Calculated properties

Calculations on Hf substituting for Mn in MnNbO4 (Cmmm) (1 in 4) with DFT (PBE) (remark: not the ground state) yield a calculated widest gap near the Fermi level of 0.203 eV and a calculated gap between filled and empty levels of 0.000 eV.
With HSE06@PBE, we obtain for triclinic ordered Ge0.125Si0.875 (P1, triclinic) a calculated widest gap near the Fermi level of 1.164 eV and a calculated gap between filled and empty levels of 1.164 eV.
Calculations on a Ge-on-Ga substitution in rhombohedral ordered Sc0.8Ga0.2N (R-3m, rhombohedral) (sublattice concentration 1/4) with DFT (PBEsol) yield a calculated widest gap near the Fermi level of 0.201 eV and a calculated gap between filled and empty levels of 0.000 eV.
With DFT (LDA), we obtain for neutral antisite Se on the Te sublattice (site 1 of 2) in trigonal W3MoSe6Te2 (P3m1, trigonal) (supercell of 36 atoms) a calculated widest gap near the Fermi level of 0.382 eV and a calculated gap between filled and empty levels of 0.382 eV.
Calculations on Cl substituting for Br in wurtzite AgBr (P63mc) (1 in 24) with GFN1-xTB (tight binding) yield a calculated widest gap near the Fermi level of 2.613 eV and a calculated gap between filled and empty levels of 2.613 eV. Experimentally, undoped AgBr (NaCl structure, Fm-3m) has a band gap of 2.6 eV (298 K).
With HSE06@PBE, we obtain for sinoite (disilicon dinitride oxide) a calculated widest gap near the Fermi level of 6.398 eV and a calculated gap between filled and empty levels of 6.398 eV.
Calculations on orthorhombic boron nitride (BN) (Cmc2_1, orthorhombic) (ε_biaxial = +1.6%, strain plane (11-20)) with DFT (PBEsol) yield a calculated widest gap near the Fermi level of 4.900 eV and a calculated gap between filled and empty levels of 4.900 eV. In the lab, unstrained BN (hexagonal (α-BN), P63/mmc) shows a band gap of 6.0 eV (approximate).
With WC, we obtain for a neutral Si vacancy in stishovite (silicon dioxide) (24-atom simulation cell, -3.6% equibiaxial strain parallel to (001)) (remark: doubtful: the moment doesn't fit the electron count, so bands are partly filled on this k-mesh) a calculated widest gap near the Fermi level of 5.500 eV and a calculated gap between filled and empty levels of 0.000 eV. In the lab, undoped SiO2 (P42/mnm) shows an optical gap of 8.75 eV (single crystal, 290 K, optical absorption threshold).
With DFT (LDA), we obtain for a C-on-N substitution (site 3 of 8) in monoclinic YAl3N4 (Cm, monoclinic) (12.5% C doping) a calculated widest gap near the Fermi level of 1.949 eV and a calculated gap between filled and empty levels of 0.000 eV.
Calculations on F substituting for O (2-fold site) in Sr2HfZrO6 (I4/m) (1 in 18) with rev-vdW-DF2 yield a calculated widest gap near the Fermi level of 3.966 eV and a calculated gap between filled and empty levels of 0.000 eV.
Calculations on a neutral Li interstitial defect in elemental silicon-I (supercell of 54 atoms) with GFN1-xTB (tight binding) yield a calculated widest gap near the Fermi level of 0.569 eV and a calculated gap between filled and empty levels of 0.000 eV. Measurements on undoped Si (cubic, Fd-3m) find a band gap of 1.12 eV (298 K).
Calculations on trigonal In6PAs5 (P3m1, trigonal) with hybrid DFT (HSE06) (remark: doubtful) yield a calculated widest gap near the Fermi level of 0.519 eV.
With HSE06@PBE, we obtain for a neutral Ge-on-Si antisite (site 4 of 9) in Si9Ge3N16 (P1) (28-atom cell) a calculated widest gap near the Fermi level of 5.378 eV and a calculated gap between filled and empty levels of 5.378 eV.
Calculations on a neutral Al vacancy in In2AlGaO6 (R3) (40-atom cell) with DFT (PBE) yield a calculated widest gap near the Fermi level of 2.140 eV and a calculated gap between filled and empty levels of 0.000 eV.
Calculations on orthorhombic Pb2HfTiO6 (Pmm2, orthorhombic) with DFT (PBEsol) yield a calculated widest gap near the Fermi level of 2.318 eV and a calculated gap between filled and empty levels of 2.318 eV.
With HSE06@PBE, we obtain for a neutral S vacancy (next to 3 Hg and 1 Zn) in monoclinic MgHgZn3S5 (Cm, monoclinic) (supercell of 30 atoms) a calculated widest gap near the Fermi level of 2.534 eV and a calculated gap between filled and empty levels of 2.534 eV.